Simulation summary

Formula; Symmetry; Functional; Result; expt.
Li2MgTiO4; I-4m2, No. 119; r2SCAN; "electronic permittivity 4.44; lowest optical vibration at Γ -119 cm⁻¹; highest vibration at Γ, with the longitudinal shift 779 cm⁻¹"; -
Sr6Pb2SnSe9; Cm; HSE06; theoretical band gap 2.27 eV; -
La3Th; P4/nmm, No. 129; r2SCAN; "density 7.54 g/cm³; cohesive energy 4.43 eV/atom"; -
LiCuSb; P4/nmm; r2SCAN; volume 18.0 Å³/atom; -
NaLiCu2O4; P-1, No. 2; PBEsol; "electronic permittivity 6.59; lowest optical vibration at Γ 117 cm⁻¹; highest vibration at Γ, with the longitudinal shift 703 cm⁻¹; frequency of Li in step with its own copies 252 cm⁻¹"; -
Cs2PtC2; P-3m1, No. 164; r2SCAN+rVV10; volume 28.4 Å³/atom; volume = 28.71 Å³/atom (diffraction)
strontium magnesium fluoride (SrMgF4); Cmc21, No. 36; HSE06; theoretical least direct gap 9.15 eV; -
LaB3N4; P-6m2; r2SCAN; theoretical least direct gap 1.91 eV; -